Calculated properties

crystal, space group, system, lab value, functional, remark, result
rorisite (CaClF), P4/nmm, under 4 GPa pressure, -, PET-OMAD-S+D3(BJ) (machine-learned potential), -, "average lattice thermal conductivity at 300 K 6.837 W/(m·K); lattice contribution to the thermal conductivity normal to the c axis at 300 K 7.725 W/(m·K); c-axis component of the lattice thermal conductivity tensor at 300 K 5.059 W/(m·K); mean phonon thermal conductivity κ_ph at 300 K, excluding phonon-isotope scattering 7.014 W/(m·K)"
TaAlN2, P3m1, -, -, PBEsol, -, Debye temperature derived from elastic moduli 437.0 K
ScGaN2, P3m1, -, -, HSE06, -, calculated lowest direct band-gap energy E_dir 3.559 eV
zinc blende indium monophosphide, F-43m, biaxially strained by -0.5% in the (001) plane, unstrained InP (F-43m): bulk modulus = 72.47 GPa, PBEsol, -, incompressibility 68 GPa
scandium monoselenide (ScSe), P6_3/mmc, in the unit cell of ScTe, -, PBEsol, -, "bulk resistivity × MFP, directional mean 18.28 10⁻¹⁶ Ω m²; ρλ perpendicular to the c-axis 24.00 10⁻¹⁶ Ω m²; (ρλ)_c 12.38 10⁻¹⁶ Ω m²; VRH Poisson's ratio 0.153; longitudinal acoustic velocity (polycrystalline average) 4.010 km s⁻¹; aggregate shear-wave velocity V_S 2.567 km s⁻¹"
SrTl, Pm-3m, -, -, vdW-DF, -, calculated E_g 0.00 eV
θ-tantalum(III) nitride, -, +1.5% [0001] uniaxial strain, -, r2SCAN, -, mean transverse normal strain -0.242 %
Zn2SSe, P-4m2, -2% biaxial strain in the (001) plane, -, LDA, -, calculated lowest direct band-gap energy E_dir 1.581 eV
NaCl-type tin monophosphide, -, -, -, PET-OMat-S (machine-learned potential), -, atomic volume 21.9 Å³/atom
rhombohedral LaGaO3, R-3c, -, "LaGaO3 (orthorhombic perovskite, Pnma): band gap = 4.4 eV", HSE06@PBE, -, calculated lowest direct band-gap energy E_dir 5.461 eV
cubic calcium difluoride, -, biaxially strained by -1% in the (111) plane, -, PBE+D3, -, m_e* 0.55 mₑ
ε-zirconium(II) hydride, -, -, "density = 5.61 g/cm³ (298 K), a = 3.527, c = 4.46 Å (diffraction)", PBEsol, -, density 5.781 g cm⁻³; average distance from each atom to its closest neighbor 2.065 Å; a 3.515 Å; lattice parameter c 4.337 Å; mean distance d_avg of the 8 nearest atoms from the Zr site 2.065 Å
AlMo2N, P6_3/mmc, -, -, PET-OMAD-S (machine-learned potential), -, E_f -0.33 eV/atom
BaMg2Sb2, P-3m1, -, -, PBE0@PBE, -, calculated lowest direct band-gap energy E_dir 2.819 eV
AlGaO3, R3m, biaxially strained by +1% in the (0001) plane, "AlGaO3 (alloy, R-3c): band gap = 6.45 eV (film, XPS energy-loss onset)", HSE06@PBE, -, calculated lowest direct band-gap energy E_dir 3.745 eV
beta-SrSi2, I41/amd, -, "a = 4.438, c = 13.83 Å (α-ThSi2 type, high-pressure high-temperature synthesised form, X-ray diffraction), density = 3.51 g/cm³ (α-ThSi2 type, high-pressure high-temperature synthesised form, X-ray diffraction)", PBEsol, -, a 4.387 Å; lattice parameter c 13.74 Å; density 3.614 g cm⁻³; average distance from each atom to its closest neighbor 2.599 Å
collapsed tetragonal calcium iron arsenide, I4/mmm, -, -, PBEsol, -, mean density of states in a window of roughly ±0.4 eV centred on E_F 0.652 states/eV per atom; G_VRH 67.34 GPa; VRH Young's modulus 166.3 GPa; ω_max(Γ) of the simulation cell 333.9 1/cm; VRH Poisson's ratio 0.235; longitudinal acoustic velocity (polycrystalline average) 5.536 km s⁻¹
Al2BAs3, P3m1, -, -, PBEsol, without LO-TO splitting, highest optical phonon frequency at Γ 629 1/cm
alpha-quartz SiO2, P3121, +1.5% biaxial strain in the (0001) plane, "unstrained SiO2 (quartz, P3121): band gap = 9.0 eV (approximate)", HSE06@PBE, -, calculated E_g 7.59 eV
Cu3Al2InO6, C2/m, -, -, PBE, doubtful, directional harmonic mean hole mass ⟨1/m_h*⟩⁻¹ 1.480 mₑ
CuY, R-3m, -, "CuY (Pm-3m): bulk modulus = 70.1 GPa (single crystal, from measured single-crystal elastic constants)", PBEsol, -, incompressibility 78 GPa
B1 zirconium(IV) carbide, -, -, "volume = 12.98 Å³/atom (298 K, diffraction)", LDA, -, atomic volume 12.5 Å³/atom
BGaP2, R3m, -, -, LDA (VWN), -, calculated lowest direct band-gap energy E_dir 1.204 eV
cubic BaF2, Fm-3m, -, volume = 19.86 Å³/atom (diffraction), LDA, -, atomic volume 18.5 Å³/atom